Crystal  Symmetry  Case  Method  Remark  Highest phonon wavenumber at q = 0 (without LO–TO splitting) [cm⁻¹]  experiment
TiRu2RhAl2  Cmmm  -  PBEsol  without LO-TO splitting  350  -
alpha-germanium telluride  R3m  +5.4% shear deformation between [11-20] and [1-100]  PBEsol  without LO-TO splitting  124  unstrained GeTe (rhombohedral, R3m): highest zone-centre phonon 140 cm⁻¹ (A1 mode, Raman)
B8 aluminum phosphide  -  at p = 2 GPa  HSE06  without LO-TO splitting  471  -
Rh2ZnIn  P4/mmm  -2% biaxial strain in the (110) plane  HSE06  without LO-TO splitting  233  -
trigonal BiO6SbSr  P312  uniaxial strain ∥ [11-20]: -1.5%  PBEsol  without LO-TO splitting  621  -
Al3PBi2  P3m1  -  LDA  without LO-TO splitting  415  -
orthorhombic AgAuCaGaMg  C2221  -  r2SCAN  without LO-TO splitting  259  -
SO2  P212121  +4.5% shear strain between [001] and [010]  HSE06+D3  without LO-TO splitting  1364  unstrained SO2 (Aea2): highest zone-centre phonon 1322 cm⁻¹ (infrared absorption)
trigonal Al5Bi3InP3  P3m1  -  PBEsol  without LO-TO splitting  412  -
tetragonal Cl3Li7O2  I4/mmm  at p = 6 GPa  r2SCAN  without LO-TO splitting  696  -
cubic CoSn2 (cobalt distannide)  Fm-3m  +1% (001) biaxial strain  MACE-MPA-0 (machine-learned potential)  without LO-TO splitting  182  -
hexagonal H6HfK2  P-62m  -  r2SCAN  without LO-TO splitting  1423  -
tetragonal Ag2CuNb  P4/mmm  -  PBEsol  without LO-TO splitting  204  -
tetragonal ordered AgCl0.75Br0.25  I-42m  -  r2SCAN  without LO-TO splitting  195  -
L12 trinickel aluminide  -  +2% strain along [001], no Poisson relaxation  r2SCAN  without LO-TO splitting  334  -
monoclinic Pt2S2SeTe5Zr2  Cm  -  PBEsol  without LO-TO splitting  384  -